Calculated properties

According to BEEF-vdW, BaZn2Si in P63/mmc has a cell volume per atom of 24.3 Å³ per atom.

At the r²SCAN+rVV10 level, SbAlPAs in R3m shows a cell volume per atom of 24.4 Å³ per atom.

According to HSE06+D3(BJ), thiourea in P4/nmm has a theoretical direct band gap of 5.305 eV.

At the PBEsol level, GaAl3B2N6 in P3m1 (at 10 GPa) shows a theoretical direct band gap of 3.906 eV.

As measured, unstrained ZrSiS (tetragonal PbFCl-type, P4/nmm) has a highest zone-centre phonon of 347 cm⁻¹ (single crystal, 300 K, Raman spectroscopy). At the PBEsol level, zirconium silicon sulfide in P4/nmm (-2% biaxial strain in the (110) plane) (remark: without LO-TO splitting) shows a highest phonon wavenumber at q = 0 (without LO–TO splitting) of 413 cm^-1.

According to PBEsol, TiNi4 in R-3m (remark: doubtful) has a total magnetic moment per atom of 0.27 μB/atom.

According to LDA, Hf3Fe in P4/mmm has an electronic density of states near the Fermi level (within about 0.2 eV) of 1.219 states/eV per atom, an avg. Fermi velocity vF of 2.784 10⁵ m/s, a spin polarisation of the electronic states near the Fermi level of 4.45 % and a highest spin magnetic moment among all atomic sites of 0.212 Bohr magnetons.

In experiments on unstrained C16H24Cl2N2O4 (P-1), the volume is 8.71 Å³/atom (100 K, diffraction). According to r²SCAN+D3(BJ), C16H24Cl2N2O4 in P-1 (-1% biaxial strain in the (001) plane) has a cell volume per atom of 8.4 Å³ per atom.

At the optB88-vdW level, Mo3Ir in P3m1 (on the lattice of Ru3Ir) shows an electronic density of states near the Fermi level (within about 0.4 eV) of 0.970 states/eV per atom.

According to r²SCAN, CaSrPBr in R3m has a theoretical energy band gap of 1.89 eV.

According to rVV10, Hf2S2SeTe in Cm (Cm order with 30% unlike pairs) has a formation energy per atom of -1.16 eV atom⁻¹.

According to HSE06, LaYSi2O7 in C2/m (C2 order with 67% unlike pairs) has a volumetric mass density of 4.357 g/cm³, an average nearest-neighbor distance of 1.751 Å, a cell length a of 10.69 Å, a b-axis lattice constant of 9.158 Å, a unit-cell parameter c of 7.081 Å and an interaxial angle β in the conventional cell of 119.5 °.

At the HSE06+D3 level, SiSe2 in I4/mcm (remark: doubtful: two programs disagree under rev-vdW-DF2) shows a cell length a of 8.173 Å.

At the vdW-DF-cx level, C2H12F6N6Ti in C2/m (at 8 GPa) shows a theoretical direct band gap of 2.687 eV.

According to WC, Ba2MoWO8 in I-4 (remark: doubtful: it includes the strain energy of another functional's geometry) has a formation energy per atom of -2.64 eV atom⁻¹.

According to PBEsol, BiTaO4 in Cmc21 has an orientationally averaged effective hole mass (harmonic average) of 1.356 m_0.

At the rMGGAC level, CdBiI in P21/m shows an electron effective mass of 0.41 m_0.

According to r²SCAN, TiPtAl2 in P4/mmm has a cell length a of 2.908 Å, a unit-cell parameter c of 7.201 Å, a volumetric mass density of 8.099 g/cm³ and an average nearest-neighbor distance of 2.690 Å.

At the LDA level, tin sesquiselenide in R-3m shows an electronic density of states near the Fermi level (within about 0.2 eV) of 0.371 states/eV per atom.

At the HISS level, Ag2CoAu9 in C2/m shows a total magnetic moment per atom of 0.17 μB/atom.

At the PET-MAD-S 1.6 (machine-learned potential) level, Hf3MoN3 in R3m shows a formation energy per atom of -1.14 eV atom⁻¹.

According to rVV10, C16H11BrO in P21/c (at 3 GPa) (remark: doubtful: the cell isn't fully relaxed) has an electron effective mass of 4.38 m_0.

At the HSE12s level, CoPd2 in C2/m (spins alternating (010) planes) (remark: doubtful: it includes the strain energy of another functional's geometry) shows an energy relative to the ferromagnetically initialized state of -174.7 meV per Co atom.

At the PET-OMat-S (machine-learned potential) level, VRuPd2 in P4/mmm shows a lowest optical-branch frequency at the BZ center (negative for an imaginary mode) of -63.33 cm^-1.